Simulation summary

Calculations on CuSiZr in P63/mmc with GGA-PBEsol yield a cell volume per atom of 15.4 Å3/atom.
Calculations on BiO8V2Y in I-4 with r²SCAN yield a cell volume per atom of 12.2 Å3/atom.
With r²SCAN+rVV10, we obtain for Bi3GaSe6 in C2 a cell volume per atom of 28.6 Å3/atom.
With r²SCAN, we obtain for InKO2 in I-42d a cell volume per atom of 17.9 Å3/atom.
With r²SCAN, we obtain for AlNSc3 in Pm-3m a cell volume per atom of 17.1 Å3/atom.
With r²SCAN+rVV10, we obtain for CuGeLaTe3 in Cmcm a cell volume per atom of 26.9 Å3/atom.
Calculations on Be2CuPt in I4/mmm with r²SCAN yield a cell volume per atom of 10.6 Å3/atom.
With HSE06+D3, we obtain for ammonium hexachloropalladate in Fm-3m a cell volume per atom of 13.4 Å3/atom.
With r²SCAN+rVV10, we obtain for Bi8I2Ni8S in Pmmn a cell volume per atom of 23.9 Å3/atom.
With r²SCAN+rVV10, we obtain for ordered KSn0.5Ge0.5H3 in P21/m a cell volume per atom of 17.0 Å3/atom.
When BaAl2Ge2 (I4/mmm) is measured, the volume is 23.56 Å³/atom (diffraction). Calculations on BaAl2Ge2 in I4/mmm with r²SCAN+rVV10 yield a cell volume per atom of 23.4 Å3/atom.
With r²SCAN, we obtain for Al20ThW2 in Fd-3m a cell volume per atom of 16.8 Å3/atom.